Calculations on a 2D form of ordered In$_{0.5}$Ga$_{0.5}$Se$_{0.5}$Te$_{0.5}$ (+1.2% equibiaxial in-plane strain) with GGA-PBE yield a hole mass (harmonic mean over directions) of 0.205 m_e. Calculations on ScTaO4 (space group I-4m2) (+3% uniaxial strain along [100]) with GLLB-SC yield a hole mass (harmonic mean over directions) of 2.251 m_e. With GGA-PBEsol, we obtain for O3-type sodium chromium disulfide (space group R-3m) a hole mass (harmonic mean over directions) of 2.048 m_e and a largest spin moment on one atom of 2.890 μB. In the lab, it shows an ordered moment of 3 μB (O3-type layered, rhombohedral, for Cr, quoted experimental value). With LDA, we obtain for RuFe$_{3}$C$_{4}$ (space group R3) (-1.5% biaxial strain parallel to (11-20)) (remark: doubtful: the gap is so narrow that the bands may be inverted) a hole mass (harmonic mean over directions) of 2.636 m_e. With GGA-PBEsol, we obtain for a sheet of SnGeSSe (+1% uniaxial strain along a shortest lattice vector) a hole mass (harmonic mean over directions) of 0.187 m_e, an energy relative to the unstrained cell of 0.435 meV/atom and a uniaxial stress, positive in tension of 0.678 N/m. With SCAN, we obtain for GaAl$_{2}$N$_{3}$ (space group P3m1) a hole mass (harmonic mean over directions) of 0.717 m_e. Calculations on ordered Hf$_{0.25}$Zr$_{0.5}$Ti$_{0.25}$O$_{2}$ (space group C222) (-3% [100] uniaxial strain, lateral dimensions fixed) with GGA-PBEsol (remark: doubtful) yield a hole mass (harmonic mean over directions) of 2.982 m_e. With r²SCAN, we obtain for ordered Mg$_{0.25}$Cd$_{0.5}$Zn$_{0.25}$Te (space group Pm) (at p = 6 GPa) a hole mass (harmonic mean over directions) of 0.291 m_e. With WC, we obtain for In5ScN6 (space group P31m) a hole mass (harmonic mean over directions) of 0.373 m_e. With GGA-PBEsol, we obtain for Ga$_{2}$AlPAs$_{2}$ (space group Cm) (-2% biaxial strain parallel to (001)) a hole mass (harmonic mean over directions) of 0.185 m_e, an energy relative to the unstrained cell of 8.091 meV/atom and a mean in-plane stress, positive in tension of -2.938 GPa. Calculations on Cd2SSe (space group R3m) (+0.5% biaxial strain in the (0001) plane) with PBE+D3 yield a hole mass (harmonic mean over directions) of 0.205 m_e, an energy relative to the unstrained cell of 0.369 meV/atom and a mean in-plane stress, positive in tension of 0.429 GPa. Calculations on NaLiSe2 (space group P3m1) with GGA-PBEsol (remark: doubtful: the gap is so narrow that the bands may be inverted) yield a hole mass (harmonic mean over directions) of 0.919 m_e.